How well do first-principles methods describe KBa4Bi3O (I4/mcm)?

### Lattice constant a
| source | value | notes |
|---|---|---|
| PBE | 9.102 Å | calculated |
| r2SCAN | 9.056 Å | calculated |
| lab | 8.967 Å | 293 K, diffraction |
| lab | 8.968 Å | single crystal, single-crystal X-ray diffraction |

### Volume
| source | value | notes |
|---|---|---|
| PBE | 38.96 Å³/atom | calculated |
| r2SCANh | 38.28 Å³/atom | calculated |
| r2SCAN+D3(BJ)-ATM | 37.68 Å³/atom | calculated |
| SevenNet-0 (machine-learned potential) | 39.87 Å³/atom | calculated |
| r2SCAN+rVV10 | 37.47 Å³/atom | calculated |
| HSE06 | 38.36 Å³/atom | calculated |
| r2SCAN | 38.41 Å³/atom | calculated |
| lab | 37.22 Å³/atom | 293 K, diffraction |

### Lattice constant c
| source | value | notes |
|---|---|---|
| r2SCAN | 16.86 Å | calculated |
| PBE | 16.93 Å | calculated |
| lab | 16.664 Å | single crystal, single-crystal X-ray diffraction |